Computed values

When Ti2NiPt (Pmmn) is calculated with r2SCAN, the V/N is 14.9 Å³/atom. We ran r2SCAN+rVV10 on Tl2PbPaCl8 (Pmmm) and found that its V/N is 29.3 Å³/atom. We ran r2SCAN on Na2US3 (C2/m) and found that its V/N is 23.2 Å³/atom. When Rb4Cd3SnCl12 (Im-3m) is calculated with r2SCAN+rVV10, the V/N is 29.0 Å³/atom. We ran r2SCAN on Zr3NiRh2Al3 (P-62m) and found that its V/N is 16.7 Å³/atom. When Am4CmN5 (I4/m) is calculated with r2SCAN, the V/N is 15.7 Å³/atom. We ran r2SCAN+U+rVV10 on CsNaMnCl6 (P312) and found that its V/N is 31.6 Å³/atom. We ran r2SCAN on Mo2Cr4Al3C3 (C2/c) and found that its V/N is 11.8 Å³/atom. We ran r2SCAN on La4FeIn (Immm) and found that its V/N is 30.4 Å³/atom. Measurements on C12H7NO3 (P-1) find a volume of 10.20 Å³/atom (293 K, diffraction). We ran r2SCAN+rVV10 on C12H7NO3 (P-1) and found that its V/N is 9.5 Å³/atom. We ran r2SCAN+rVV10 on RbSrBrCl2 (P4/mbm) and found that its V/N is 34.5 Å³/atom. When Ba2GaSbS5 (Cmc21) is calculated with r2SCAN+rVV10, the V/N is 26.1 Å³/atom. When BaCuZnP2 (C2/m) is calculated with r2SCAN, the V/N is 21.8 Å³/atom. When PbLuCuSeS2 (Cmcm) is calculated with r2SCAN, the V/N is 22.2 Å³/atom. We ran r2SCAN on HoB12H12 (C2/c) and found that its V/N is 10.2 Å³/atom. We ran r2SCAN on MnRuRhSb (F-43m) and found that its V/N is 15.2 Å³/atom. When Nb2Pd6Pt (C2/m) is calculated with r2SCAN, the V/N is 15.4 Å³/atom. We ran r2SCAN on La2Pt9Zn (Cmmm) and found that its V/N is 18.5 Å³/atom. We ran r2SCAN on Ca2ScAlSe5 (Cmc2_1) and found that its V/N is 24.2 Å³/atom. We ran r2SCAN+rVV10 on Rb5KBr6 (C2/m) and found that its V/N is 39.2 Å³/atom. We ran r2SCAN on Pd6PtAu2 (C2/m) and found that its V/N is 15.5 Å³/atom. We ran r2SCAN on SrPdAg2In (Imm2) and found that its V/N is 23.1 Å³/atom. We ran r2SCAN+rVV10 on C14H20N4S (P21) and found that its V/N is 8.8 Å³/atom. We ran r2SCAN+U+rVV10 on RbK2MnBr6 (P2_1/c) and found that its V/N is 33.1 Å³/atom.